formula	symmetry	case	method	remark	result	experiment
Ge1 Si1	R-3m, no. 166	+1.5% uniaxial strain along [0001]	DFT (LDA)	-	calculated direct band gap 0.966 eV	-
Hf1 N3 Ti1 V1	P3m1, no. 156	-	DFT-PBEsol	doubtful: it includes the strain energy of another functional's geometry	ΔH_f -1.87 eV atom⁻¹	-
phenacite-type germanium nitride	-	-	DFT-PBEsol	-	volume per atom 12.4 A^3/atom	-
Au2 Fe1 Ni1	P4/mmm, no. 123	-	PET-OMat-S (machine-learned potential)	not the ground state	lowest optical phonon frequency at Γ (imaginary shown as negative) 76.87 1/cm	-
C2 Pt1 Si2 Sn1	Imm2, no. 44	-1% uniaxial strain along [100]	r2SCAN+SOC	doubtful	near-Fermi-level density of states (DOS, window half-width ≈ 0.2 eV) 0.127 states/eV per atom	-
As1 Cu3 S2 Se2	Cmm2, no. 35	on the lattice of Cu3TaSe2S2	DFT-r2SCAN	doubtful	near-Fermi-level density of states (DOS, window half-width ≈ 0.2 eV) 0.247 states/eV per atom	-
Ni2 Pt1	C2/m, no. 12	-	DFT-PBE	-	volume per atom 12.7 A^3/atom	-
zinc metasilicate	R32, no. 155	+3.6% uniaxial strain along [0001], other dimensions held	HSE06@PBE	-	calculated energy gap 4.58 eV	-
Ge3 N8 Si3	Pm, no. 6	-	DFT-PBEsol	-	electron effective mass 0.37 m0	-
Cr6WO12	R-3	-	PBE+U	-	ΔH_f -1.91 eV atom⁻¹	-
Re2 S3 Se1	P3m1, no. 156	-	DFT-PBE	-	near-Fermi-level density of states (DOS, window half-width ≈ 0.2 eV) 0.777 states/eV per atom	-
CdZnSSe	P-6m2	-	HSEsol	-	calculated direct band gap 2.092 eV	Cd0.5Zn0.5S0.5Se0.5 (wurtzite, P63mc): band gap 2.43 eV (film, 300 K, optical transmission)
In2Ga2P3Sb	Cm	-	PET-OMat-S (machine-learned potential)	-	bulk modulus 56 GPa	-
Ge1 Ni2 Pt2 Si3	Pm, no. 6	-1.6% biaxial strain in the (010) plane	PET-OMat-S (machine-learned potential)	-	volume per atom 14.1 A^3/atom	-
rhombohedral barium titanate	-	+3% biaxial strain in the (0001) plane	DFT-PBEsol	without LO-TO splitting	highest-frequency Γ mode without LO–TO splitting 515 1/cm	unstrained BaTiO3 (R3m): highest zone-centre phonon 522 cm⁻¹ (single crystal, Raman scattering)
O2 Pb1 Ru1 S1	P4/mmm, no. 123	-	WC	-	near-Fermi-level density of states (DOS, window half-width ≈ 0.2 eV) 0.704 states/eV per atom; near-E_F spin polarization 12.73 %	-
rock-salt scandium nitride	Fm-3m, no. 225	-	DFT-PBEsol	without LO-TO splitting	highest-frequency Γ mode without LO–TO splitting 304 1/cm	ScN (Fm-3m): highest zone-centre phonon 340.7 cm⁻¹ (film, spectroscopic ellipsometry)
Mo1 Te4 Zr1	P2/m, no. 10	-	DFT-r2SCAN	-	near-Fermi-level density of states (DOS, window half-width ≈ 0.2 eV) 0.644 states/eV per atom	-
La1 Lu1 O2 S1	P3m1, no. 156	-1.5% biaxial strain in the (0001) plane	DFT-PBE	-	lowest optical phonon frequency at Γ (imaginary shown as negative) 41.29 1/cm	-
ilmenite-type manganese titanate	-	-3% biaxial strain in the (0001) plane	DFT-PBEsol	-	ε_⊥ (normal to the (0001) plane) 2.789 %	-
Ga1 Zr1	P-6m2, no. 187	on the lattice of HfZr	DFT-PBEsol	-	near-Fermi-level density of states (DOS, window half-width ≈ 0.2 eV) 1.191 states/eV per atom; avg. Fermi velocity v_F 3.384 10⁵ m/s	-
S1 Se1 Zn2	P-4m2, no. 115	+2.4% biaxial strain in the (110) plane	DFT-PBE	-	elastic strain energy 5.538 meV atom⁻¹; average of the two in-plane principal stresses (tension taken as positive) 1.808 GPa	-
Cu1 Ga4	Im-3m, no. 229	-	PET-OMat-S (machine-learned potential)	-	G_Hill 19.76 GPa; polycrystalline Young's modulus (Hill) 53.38 GPa; elastic tensor component C11 81.67 GPa; elastic tensor component C12 48.61 GPa; elastic tensor component C44 22.26 GPa; frequency of the highest optical mode at Γ in the computed cell 249.2 1/cm	-
Ge1 N4 Sn1 Zn2	Pc, no. 7	-1% biaxial strain in the (010) plane	DFT-PBE	-	longest Zn–neighbour distance in the first coordination sphere 2.120 angstrom; ε_⊥ (normal to the (010) plane) 0.763 %	-
Si3 Sn1	P-4m2, no. 115	+1.6% biaxial strain in the (001) plane, other dimensions held	DFT (LDA)	-	elastic strain energy 6.419 meV atom⁻¹; average of the two in-plane principal stresses (tension taken as positive) 2.716 GPa	-
Al1 As2 In4 Sb3	Cm, no. 8	-	PBE+D3(BJ)	-	volume per atom 31.4 A^3/atom	-
Mo1 O9 Te2	Cmmm, no. 65	-	PET-MAD-S 1.6 (machine-learned potential)	-	lowest optical phonon frequency at Γ (imaginary shown as negative) -393.1 1/cm	-
Ti3ZrSi4	Pmmm	-	DFT-PBEsol	-	near-Fermi-level density of states (DOS, window half-width ≈ 0.2 eV) 0.570 states/eV per atom	-
Hf1 Ni6 Ta1	P-6m2, no. 187	-1% biaxial strain in the (11-20) plane	MACE-MPA-0 (machine-learned potential)	-	volume per atom 12.5 A^3/atom	-
Si3 Sn5	P3m1, no. 156	-	DFT-PBE	-	near-Fermi-level density of states (DOS, window half-width ≈ 0.2 eV) 0.164 states/eV per atom	-
Ag4 As1 Sb1	P4mm, no. 99	-	DFT-PBE	-	lattice parameter a 4.255 angstrom; c 6.765 angstrom; ρ_calc 8.514 g/cm3; mean NN distance 2.776 angstrom; minimum distance from Sb to its nearest neighbors 2.752 angstrom; longest Sb–neighbour distance in the first coordination sphere 3.011 angstrom	-
Cu2 O4 Sn1 Zn1	P4mm, no. 99	-	r2SCAN+D3(BJ)	-	calculated energy gap 0.00 eV	-